orthorhombic GeTeO4 (space group Cmmm, #65) (cell parameters taken from SnTeO4) was studied in PBE0@PBE, where its theoretical direct band gap equals 2.771 eV.

Within MACE-MPA-0 (machine-learned potential), orthorhombic VTaK2O6 (space group Amm2, #38) is found to have a G_H of 48.29 GPa, an isotropic Young's modulus in the Voigt–Reuss–Hill (VRH) scheme of 122.5 GPa, an isotropic Poisson ratio (VRH) of 0.268, an aggregate compressional wave velocity V_P of 5.403 km/s, a transverse wave speed c_T in a polycrystalline solid of 3.041 km/s and a θ_D^el of 429.3 K.

tetragonal Al2InScN4 (space group I-4, #82) (uniaxial [001] strain of -1.2%) was studied in DFT (PBEsol), where its unit-cell parameter a equals 4.706 Å, its c equals 8.963 Å, its density equals 4.513 g/cm3, its average nearest-neighbour interatomic distance equals 1.956 Å, its shortest bond length from N to its first coordination sphere equals 1.900 Å and its maximum distance from N to its first-shell neighbors equals 2.159 Å.

Within DFT (PBEsol), PbRuO3 (space group Pm-3m) is found to have an elastic stiffness constant C44 of 60.86 GPa, a largest atomic spin magnetic moment of 0.916 μB, an isotropic Poisson ratio (VRH) of 0.341, an aggregate compressional wave velocity V_P of 5.375 km/s, a transverse wave speed c_T in a polycrystalline solid of 2.640 km/s and a θ_D^el of 385.1 K.

Within DFT (PBE), monoclinic BaBiO3 (space group C2/m) is found to have a cell volume per atom of 17.1 A^3/atom. Experimentally, it has a volume of 16.51 Å³/atom (diffraction).

Within PBE+U, monoclinic W2InNaO8 (space group P2, #3) is found to have a cell volume per atom of 12.7 A^3/atom. Experiment gives W2InNaO8 (P2/c) a volume of 12.27 Å³/atom (diffraction).

orthorhombic GaInPSb (space group Pmm2, #25) (-1% (001) biaxial strain) was studied in DFT (PBEsol), where its theoretical energy gap equals 0.00 eV.

A 2D sheet of ZrHfSe10 (both in-plane lattice constants changed by +0.5%) was studied in DFT-LDA, where its average nearest-neighbour interatomic distance equals 2.535 Å, its thickness excluding van der Waals radii equals 5.016 Å, its shortest bond length from Hf to its first coordination sphere equals 2.678 Å and its maximum distance from Hf to its first-shell neighbors equals 2.704 Å.